Simulation summary

Au (gold) (Fm$\bar{3}$m), (001) slab, 6.2 Å thick film by GGA-PBE -> work function 5.16 eV [lab value: work function = 5.47 eV (fcc, single crystal, (001) face)]
TaW (Cmmm), (100) slab, 14.4 Å thick film by GGA-PBE -> work function 3.98 eV
ordered YCI$_{0.5}$Br$_{0.5}$ (Cm), 2D sheet, 1-layer slab by LDA (remark: doubtful) -> work function 4.82 eV
alpha-cobalt metal, (0001) slab, 10.1 Å thick film by LDA -> work function 5.00 eV [lab value: work function = 5.1 eV (hcp, (0001) face, 300 K, photoemission)]
TaNb$_2$C$_3$ (I4/mmm), (001) slab, 13.4 Å thick film by LDA -> work function 4.02 eV
Mo$_4$Re (C2/m), (100) slab, 6.4 Å thick film by GGA-PBEsol -> work function 4.31 eV
RuCuAl2 (P4/mmm), (110) surface, 8.6 Å film by GGA-PBEsol -> work function 4.83 eV
bcc indium metal, (111) slab, 8.8 Å thick film by LDA -> work function 4.07 eV [lab value: In (I4/mmm): work function = 4.12 eV]
W$_2$MoSi$_6$ (C222), (001) slab, 13.2 Å thick film by GGA-PBE -> work function 4.25 eV
HfPdSi (Pnma), (010) slab, 3.9 Å thick film by HSE06 -> work function 4.42 eV
AuCuSn$_2$ (Pnnm), (001) slab, 8.6 Å thick film by GGA-PBEsol -> work function 4.54 eV
HfVSe$_4$ (P2/m), 2D sheet, 1-layer slab by GGA-PBEsol -> work function 5.36 eV
orthorhombic platinum monosilicide (Pnma), (001) slab, 5.9 Å thick film by BLYP -> work function 4.34 eV [lab value: PtSi (Pnma): work function = 5.4 eV (300 K)]
FeB (Pnma), (001) surface, 5.9 Å film by GGA-PBEsol -> work function 4.80 eV [lab value: FeB (Pnma): work function = 3.6 eV]
CrB-type vanadium monoboride, (001) slab, 10.4 Å thick film by GGA-PBEsol -> work function 4.04 eV
1T'-molybdenum(IV) telluride, 2D sheet, 1-layer slab by r²SCAN -> work function 4.54 eV [lab value: MoTe2 (1T' (monoclinic), P21/m): work function = 4.5 eV (film, UPS)]
Pb (metallic lead), (0001)-oriented film, ~12 Å thick, outermost Pb replaced by Na by revPBE -> work function 2.21 eV
tetragonal WSi2 (I4/mmm), (100) surface, 4.8 Å film by GGA-PBE -> work function 4.99 eV [lab value: WSi2 (I4/mmm): work function = 4.62 eV]
CSi$_3$ (P3m1), (11$\bar{2}$0) slab, 5.1 Å thick film by r²SCAN -> work function 5.32 eV
TaGe2, (0001) film, about 9 Å thick, with As for the outermost Ge by GGA-PBE -> work function 4.51 eV
Ta2C, (10-10) film, about 11 Å thick, with W for the outermost Ta by GGA-PBEsol -> work function 4.08 eV
RuO2 (P42/mnm), (100) surface, 8.9 Å film by GGA-PBEsol -> work function 5.65 eV [lab value: RuO2 (P42/mnm): work function = 4.9 eV]
Ta$_2$NbSi$_6$ (C222), (001) slab, 6.6 Å thick film by GGA-PBEsol -> work function 4.25 eV
MoReS$_4$ (Cm), 2D sheet, 2 ML by LDA -> work function 4.55 eV
PdNiSi$_2$ (P2$_1$/m), (010) slab, 3.4 Å thick film by GGA-PBEsol -> work function 4.62 eV
L11 CoPt (R$\bar{3}$m), (11$\bar{2}$0) slab, 8.0 Å thick film by GGA-PBEsol -> work function 4.96 eV
NiS (nickel monosulfide) (Fm$\bar{3}$m), (001) slab, 18.6 Å thick film by GGA-PBE -> work function 5.04 eV
MoRu (P$\bar{6}$m2), (11$\bar{2}$0) slab, 4.1 Å thick film by GGA-PBEsol -> work function 4.15 eV
NaMnP (P4/nmm), (100) slab, 5.6 Å thick film by GGA-PBE -> work function 3.12 eV
D019 Ti$_3$Sn (P6$_3$/mmc), (0001) slab, 4.8 Å thick film by AM05 -> work function 3.84 eV
EuZn$_2$PAs (P3m1), (11$\bar{2}$0) slab, 6.1 Å thick film by GGA-PBEsol -> work function 3.53 eV
face-centered cubic metallic lithium, (110) slab, 10.7 Å thick film by r²SCAN -> work function 2.92 eV [lab value: Li (bcc, Im-3m): work function = 2.93 eV (298 K)]